1. LiAgTa2O6 (R32), +3% biaxial strain in the (0001) plane: GGA-PBEsol (remark: doubtful) effective mass of electrons 0.58 mₑ
2. MoReS4 (No. 187): SCAN (remark: doubtful: it includes the strain energy of another functional's geometry) formation energy per atom -0.60 eV/atom
3. ZrS2 (No. 164): LDA compression modulus 47 GPa; vs experimental value: bulk modulus = 32.7 GPa (powder, synchrotron XRD without pressure medium)
4. Ni9Al2Ge (No. 164): SevenNet-l3i5 (machine-learned potential) atomic volume 11.3 Å³/atom
5. Sc2Ti2O7 (No. 12), (010) biaxial strain, ε∥ = +1.5%, ε⊥ = 0: r²SCAN mean nearest-neighbor separation 1.891 angstrom, d_min(Sc–first shell) 2.077 angstrom, longest Sc bond length in the first coordination shell 2.201 angstrom
6. RuPdZnPb (No. 99), (001) in-plane biaxial strain of -0.8%: r2SCAN+rVV10 density of states N(E) averaged over approximately EF ± 0.2 eV 0.394 states/eV per atom, average vF 5.179 10⁵ m/s, energy difference ΔE with respect to the unstrained lattice 1.369 meV/atom, average in-plane stress (tensile positive) -1.797 GPa
7. WMoS4, atomically thin sheet, -2% in-plane uniaxial strain perpendicular to the shortest lattice vector: vdW-DF-cx EA 4.16 eV
8. ZnIn2O4 (No. 62), uniaxial ε_[100] = +2.4%, ε⊥ = 0: GGA-PBEsol directional harmonic mean hole mass ⟨1/mh*⟩⁻¹ 1.589 mₑ, energy difference ΔE with respect to the unstrained lattice 5.236 meV/atom, uniaxial tensile stress (negative in compression) 5.853 GPa
9. In5GaPAs5 (No. 156): PET-OMat-S+D3(BJ) (machine-learned potential) compression modulus 56 GPa
10. KLiO2 (No. 194): LDA (remark: doubtful) directional harmonic mean hole mass ⟨1/mh*⟩⁻¹ 2.173 mₑ
11. Y3NbO7 (No. 65), under 10 GPa: GLLB-SC directional harmonic mean hole mass ⟨1/mh*⟩⁻¹ 1.586 mₑ
12. NaCdHBr2 (No. 47): WC effective mass of electrons 0.37 mₑ
13. PtNiSi2 (No. 31), (100) in-plane biaxial strain of +0.8%: SevenNet-l3i5 (machine-learned potential) atomic volume 13.9 Å³/atom
14. FeCoPtNi (Pmmm), +0.8% biaxial strain in the (001) plane: SCAN density of states N(E) averaged over approximately EF ± 0.2 eV 0.446 states/eV per atom, average vF 4.884 10⁵ m/s, spin polarization near the Fermi level -31.02 %, highest spin magnetic moment among all atomic sites 3.234 Bohr magnetons
15. Cs2HgCl4 (No. 4), (010) biaxial strain, ε∥ = +1.6%, ε⊥ = 0: GLLB-SC effective mass of electrons 0.99 mₑ
16. BaSnHfZrO6 (No. 82): mBJ computed energy gap 3.49 eV